Computed values

| formula | symmetry | case | method | remark | result | measured |
|---|---|---|---|---|---|---|
| Al4GaP2Sb3 | R3m | (11-20) surface plane, 6.2 Å film | GGA-PBEsol | - | mean NN distance 2.500 Å; separation of the film's two opposite outermost atomic planes 4.991 Å; shortest interatomic contact 2.321 Å | - |
| lanthanum oxyiodide | P4/nmm | 2D sheet, 1 layer | vdW-DF-cx | - | calculated minimum direct energy gap 3.435 eV | bulk LaOI (P4/nmm): optical gap 4.82 eV (powder, diffuse reflectance edge) |
| α-zirconium monosilicide | - | (100) surface plane, 3.5 Å film | r2SCAN meta-GGA | - | density of states N(E) averaged over approximately E_F ± 0.2 eV 0.636 states/eV per atom | - |
| C2Cr2TiW | P4mm | (110) surface plane, 4.3 Å film | MACE-MPA-0 (machine-learned potential) | - | surface formation energy 2.29 J/m2 | - |
| Ga4Ru3 | P-1 | Vac_Ga (q = 0) (6-fold site), 35-atom cell, Ga-rich | r2SCAN meta-GGA | doubtful: it includes the strain energy of another functional's geometry | ΔE_f 1.83 eV | - |
| titanium | P6/mmm | (0001) surface plane, 9.3 Å film | GGA-PBE | - | surface formation energy 1.87 J/m2 | Ti (phase not stated): mean surface energy 1.7 J/m² (high temperature, printed temperature unit doubtful) |
| CdZn3O4 | Amm2 | - | SevenNet-l3i5 (machine-learned potential) | - | G_H 26.18 GPa; Hill-averaged Young's modulus 72.67 GPa | - |
| ordered ZnS0.625Se0.375 | P3m1 | Cu_Zn (site 8 of 8), 12.5% Cu | DFT-LDA | - | calculated maximum gap around the Fermi energy 0.681 eV; calculated ε(lowest unoccupied) − ε(highest occupied) 0.000 eV | - |
| Al2Rh | P4/mmm | Vac_Al (q = 0), 24-atom cell, Al-rich | GGA-PBE | - | ΔE_f 1.59 eV | - |
| PdPtS2SeTe | - | 2D sheet | RPBE | doubtful: it includes the strain energy of another functional's geometry | mixing energy relative to isostructural PdPtSe2S2 and PdPtTe2S2 sheets -1.510 meV per atom | - |
| CrCsP2Te7 | C2 | - | HSEsol | - | net magnetization 0.27 Bohr magnetons per atom | - |
| FeB-type titanium monosilicide | Pnma | Vac_Si (q = 0), 32-atom cell, Si-rich | GGA-PBEsol | doubtful: it includes the strain energy of another functional's geometry | ΔE_f 3.18 eV | - |
| tetragonal zinc diphosphide | - | (001) surface plane, 18.4 Å film | GGA-PBEsol | - | surface formation energy 0.60 J/m2 | - |
| CoFeNi | P3m1 | (11-20) surface plane, 4.9 Å film | PET-OMat-S (machine-learned potential) | - | surface formation energy 2.36 J/m2 | - |
| vacancy-ordered double perovskite Cs2SnBr6 | Fm-3m | (111) surface, 6.2 Å film | vdW-DF-cx | - | electron affinity (EA) 4.32 eV | - |
| C6NbTa5 | C2/m | (100) surface plane, 9.4 Å film | r2SCAN meta-GGA | doubtful: it includes the strain energy of another functional's geometry | surface formation energy 3.40 J/m2 | - |